DFT results

* C54 TiSi2, (001) face, 10.6 Å thick: PBEsol work function Φ 3.75 eV; vs measured: TiSi2 (Fddd): work function = 3.95 eV
* TaW2S6, 2D form: PBE work function Φ 5.70 eV
* HfSSe, neutral Hf vacancy (next to 4 S and 2 Se) in a sheet, 36-atom cell: AM05 work function Φ 6.23 eV
* 3R graphite (C), 2D form, 3-layer stack: LDA (remark: doubtful) work function Φ 4.51 eV; vs measured: C (graphene, P63/mmc): work function = 4.5 eV (monolayer, UPS)
* Y2Se3, neutral yttrium monovacancy (VY) in a sheet, 35 atoms per supercell: PBE (remark: doubtful) work function Φ 6.49 eV
* monoclinic CoCu in C2/m, (100) face, 16.2 Å thick: PBEsol work function Φ 4.97 eV
* orthorhombic Ta2AsP in Imm2, (010) face, 5.1 Å thick: r2SCAN work function Φ 4.61 eV
* InGa3Se4, mercury substitutional on indium (HgIn) in a sheet, on 1 of 4 sublattice sites: PBEsol+D3 (remark: doubtful: a missing or small moment may come from starting with too little spin, or none) work function Φ 5.26 eV